layered LiVO2 in R-3m; PBE0 (remark: in its own antiferromagnetic order); magnetic moment: 0.0 Bohr magnetons per atom
PtAs2 in Pa-3; PBE+D3; longitudinal velocity of sound: 5.05 km/s; shear sound velocity: 2.91 km/s; TD: 365 K [lab value: Debye temperature 325 K (approximate)]
chalcopyrite zinc germanium arsenide; vdW-DF-cx; K0: 66 GPa
scheelite-type strontium molybdate; GGA-PBEsol; E_form: -2.6 eV atom⁻¹ [lab value: formation enthalpy -370 kcal/mol (298 K)]
antifluorite beryllium carbide; r²SCAN; V/N: 7 Å3/atom [lab value: volume 6.77 Å³/atom (diffraction)]
rock-salt silver bromide in Fm-3m; r²SCAN (remark: of the electrons alone, at long wavelengths); index of refraction (n): 2.29; n_max − n_min: 0.000 [lab value: refractive index 2.252 (cubic, 293 K)]
LiNiPO4 in Pnma; MS2; length of lattice vector a: 9.988 Å; cell length b: 5.833 Å; c-axis length: 4.664 Å [lab value: a = 10.032, b = 5.854, c = 4.677 Å (olivine, single crystal, 300 K, Pnma setting, diffraction, on the paper's own axes)]
cubic scandium nitride; PET-MAD (a learned potential that was trained on r²SCAN), at its own relaxed structure and not DFT's; V/N: 11 Å3/atom [lab value: volume 11.46 Å³/atom (diffraction)]
antifluorite sodium telluride; HSEsol; V/N: 32 Å3/atom [lab value: volume 32.60 Å³/atom (diffraction)]
sylvanite (AgAuTe4); r²SCAN+rVV10; elastic stiffness c33: 87.9 GPa; elastic stiffness c44: 16.8 GPa; elastic stiffness c66: 29.3 GPa
CsCdInTe3 in C2/c; PBE0; theoretical bandgap energy: 2.7 eV [lab value: band gap 1.78 eV (monoclinic)]
O'3-sodium nickel oxide in C2/m; HSE; length of lattice vector a: 5.344 Å; cell length b: 2.805 Å; c-axis length: 5.593 Å; lattice parameter β: 110.97 deg [lab value: a = 5.319, b = 2.845, c = 5.583 Å (Rietveld refinement of powder X-ray and neutron diffraction, on the paper's own axes)]
linnaeite (tricobalt tetrasulfide); GGA-PBEsol; E_form: -0.6 eV atom⁻¹ [lab value: formation enthalpy -358.99 kJ/mol (298 K)]
diopside (CaMgSi2O6) in C2/c; r²SCAN+D3; isotropic modulus of rigidity: 76.5 GPa; aggregate Young's modulus: 189 GPa; ν (polycrystalline): 0.239; elastic stiffness c11: 225 GPa; elastic stiffness c12: 79.8 GPa; elastic stiffness c13: 62.8 GPa [lab value: shear modulus 67 GPa (clinopyroxene, 298 K), Young's modulus 160.3 GPa (diopside, isotropic mean value for mineral), Poisson's ratio 0.26 (diopside, polycrystal, quasi-isotropic average)]
cubic europium(II) fluoride; optB86b-vdW; length of lattice vector a: 5.807 Å [lab value: a = 5.836 Å (fluorite)]
wurtzite-stannite copper zinc silicon sulfide, r²SCAN-relaxed geometry; an optimally tuned hybrid with spin-orbit coupling; theoretical Eg (direct): 2.95 eV [lab value: smallest direct gap 3.32 eV (wurtz-stannite, 300 K)]